- C2H6Zn in P21/c: AFQMC cohesive energy 3.452 eV/atom
- La2NiSnO6 in P4/mmm: AM05 density of states within about 0.2 eV of the Fermi level 0.168 states/eV per atom, spin polarisation near the Fermi level 7.47 %, largest spin moment on one atom 0.394 μB
- C14H22Cl2Cu2N4O2 in P-1, 4 GPa: rVV10 lowest optical phonon at the zone centre (negative if imaginary) 21.55 cm⁻¹
- C14H18Br2At2N2 in P-1: DFT (PBEsol) shear modulus (Hill average) 2.29 GPa, Young's modulus (Hill average) 5.86 GPa, Poisson's ratio (Hill average) 0.281, longitudinal speed of sound in a polycrystal 1.690 km/s, transverse speed of sound in a polycrystal 0.933 km/s
- Re2NbSe2Te4 in P3m1: rVV10 density of states within about 0.2 eV of the Fermi level 0.835 states/eV per atom, spin polarisation near the Fermi level 22.88 %, largest spin moment on one atom 0.579 μB
- AgTa in P4/mmm: hybrid DFT (HSE06) calculated band gap 0.00 eV
- C10H16O5 in P1, 2 GPa: rVV10 (remark: without LO-TO splitting) top optical phonon 3305 cm⁻¹
- NaAuSe in Cmme: N12 static permittivity 8.3
- Zr3HfO8 in I-42m, (100)-plane biaxial strain: -0.75%: hybrid DFT (HSE06) reflectance at 589 nm 13.79 %, refractive index at 589 nm 2.182, extinction coefficient at 589 nm 0.000, refractive index at 193 nm 2.987
- HgCuAgGeTe4 in I-4, uniaxial strain ∥ [110]: +0.8%: DFT (r2SCAN) volume 30.5 Å³ per atom
- Pb2SSe in P3m1: DFT (LDA) calculated band gap 1.12 eV [lab value: PbS0.5Se0.5 (alloy, Fm-3m): band gap = 0.33 eV (300 K)]
- La4NbSe2S in Fmmm: DFT (PBEsol) density of states within about 0.4 eV of the Fermi level 0.937 states/eV per atom
- Al3Ga5Se5S3 in P3m1: DFT (LDA) hole mass (harmonic mean over directions) 0.547 m_e
- epsilon-FeSi in P213: GLLB-SC calculated smallest direct gap 0.413 eV [lab value: smallest direct gap = 0.07 eV (cubic FeSi (B20), single crystal, 7 K, spectroscopic ellipsometry)]
- Sb4N6Se in Pnnm: hybrid DFT (HSE06) mean electron mass 0.32 electron masses
- Co2MnB4 in Immm, UUDD spin arrangement: DFT (r2SCAN) (remark: doubtful) volume 7.6 Å³ per atom